With GGA-PBEsol, we obtain for rhodochrosite (MnCO3) (-1% uniaxial strain parallel to [11-20]) a volume of 10 Å³/atom. Experiment gives unstrained MnCO3 (R-3c) a volume of 10.28 Å³/atom (diffraction).
Calculations on LiBSe2 [P3m1] (on the lattice of LiBS2) with DFT-LDA yield a calculated band gap of 0.0 eV.
Calculations on TaTiO4 [No. 14] with GGA-PBE yield a volume of 11 Å³/atom.
With MACE-MPA-0 (machine-learned potential), we obtain for ilmenite-type ZnSiO3 a shear modulus (Hill average) of 55.83 GPa, a Young's modulus (Hill average) of 151.0 GPa, an elastic constant C11 of 373.3 GPa, an elastic constant C12 of 142.9 GPa, an elastic constant C13 of 72.50 GPa and an elastic constant C33 of 259.7 GPa.
With DFT-LDA, we obtain for Na6Cl5I [Cmmm] a mean electron mass of 0.36 m_e.
With MACE-MPA-0 (machine-learned potential), we obtain for Ga4Al3N4As3 [No. 8] (remark: doubtful: it relaxed to a cell whose proportions differ from the given one's by over 8%; without LO-TO splitting) a top optical phonon of 547 cm-1.
With AM05, we obtain for Zr2Sn3O10 [No. 65] a hole mass (harmonic mean over directions) of 1.819 m_e.
Calculations on Zn8S7Se [P3m1] (+0.75% biaxial strain in the (0001) plane) with GGA-PBE yield a strain normal to the (0001) plane of -0.443 %.
Calculations on Mg2CdZnO4 [No. 123] with GGA-PBEsol yield a lattice constant a of 4.399 Å, a lattice constant c of 4.400 Å, a density of 5.663 g/cm³ and a mean distance to the nearest neighbour of 2.200 Å.
With GGA-PBEsol, we obtain for WSiC2 [No. 6] a density of states within about 0.4 eV of the Fermi level of 0.312 states/eV per atom.
Calculations on Ni5Te8 [No. 164] (under biaxial strain of -0.8% in the (11-20) plane) with GGA-PBE yield a lattice constant a of 7.812 Å, a lattice constant c of 5.295 Å, a density of 7.745 g/cm³, a mean distance to the nearest neighbour of 2.605 Å, a shortest distance from Te to its first shell of neighbours of 2.594 Å and a longest distance from Te to its first shell of neighbours of 2.658 Å.
With GGA-PBE, we obtain for cubic K2SnBr6 [No. 225] ((110) in-plane biaxial strain of -1.5%, no out-of-plane cell relaxation) a calculated smallest direct gap of 1.141 eV.
Calculations on SrTiO3 [No. 99] with r2SCAN+rVV10 yield a volume of 12 Å³/atom. When SrTiO3 (Pm-3m) is measured, the volume is 11.91 Å³/atom (diffraction).
Calculations on Ga4Al4N5P3 [No. 6] (-1.5% uniaxial strain parallel to [001]) with MACE-MPA-0 (machine-learned potential) yield a volume of 14 Å³/atom.
With r²SCAN, we obtain for 33R-SiC [No. 160] (-3% uniaxial strain parallel to [11-20]) a hole mass (harmonic mean over directions) of 0.651 m_e, an energy relative to the unstrained cell of 15.44 meV/atom and a uniaxial stress, positive in tension of -16.23 GPa. Experiment gives unstrained SiC (6H, P63mc) a hole mass of 1 m_e (single overall value).
Calculations on LiAuB2C2 [No. 164] with GGA-PBEsol (remark: doubtful: it includes the strain energy of another functional's geometry) yield an energy of formation of 0.1 eV/atom.
Calculations on LiBiO3 [R-3c] with DFT-LDA yield a calculated smallest direct gap of 0.427 eV. Experiment gives LiBiO3 (Pccn) an optical gap of 1.7 eV (diffuse reflectance).
Calculations on PbGe3 [No. 187] with MACE-MPA-0 (machine-learned potential) yield a volume of 28 Å³/atom.
With rev-vdW-DF2, we obtain for MoReS4 [No. 187] (constrained to the MoReSe4 lattice) a density of states within about 0.2 eV of the Fermi level of 0.474 states/eV per atom.
With PBE+D3(BJ), we obtain for ordered In0.5Ga0.5Se [No. 160] (under biaxial strain of +1% in the (0001) plane) a lattice constant a of 3.932 Å, a lattice constant c of 24.18 Å, a density of 5.270 g/cm³, a mean distance to the nearest neighbour of 2.578 Å, a shortest distance from In to its first shell of neighbours of 2.618 Å and a longest distance from In to its first shell of neighbours of 2.635 Å.
Calculations on GeSn2N4 [P21/m] (+1.8% shear strain between [100] and [010]) with GGA-PBEsol (remark: without LO-TO splitting) yield a top optical phonon of 833 cm-1.
With DFT-LDA, we obtain for ScTl2P2As [P-6m2] a density of states within about 0.2 eV of the Fermi level of 0.302 states/eV per atom.
With GGA-PBEsol, we obtain for spinel MgY2S4 [Fd-3m] (remark: without LO-TO splitting) a top optical phonon of 329 cm-1.
With optB88-vdW, we obtain for W2SSe3 [P2/m] (+1% biaxial strain in the (001) plane) a calculated smallest direct gap of 1.304 eV.